How well do first-principles methods describe H2O (C2221)?

### Volume
| source | value | notes |
|---|---|---|
| lab | 8.13 Å³/atom | diffraction |
| SevenNet-l3i5+D3(BJ) (machine-learned potential) | 8.449 Å³/atom | calculated |
| MACE-MPA-0+D3(BJ) (machine-learned potential) | 8.495 Å³/atom | calculated |
| PBE+D3(BJ) | 8.525 Å³/atom | calculated |
| rev-vdW-DF2 | 8.569 Å³/atom | calculated |
| HSE06+D3 | 8.53 Å³/atom | calculated |
| r2SCAN+rVV10 | 8.53 Å³/atom | calculated |
| LDA | 7.864 Å³/atom | calculated |
| r2SCAN+D3(BJ) | 8.343 Å³/atom | calculated |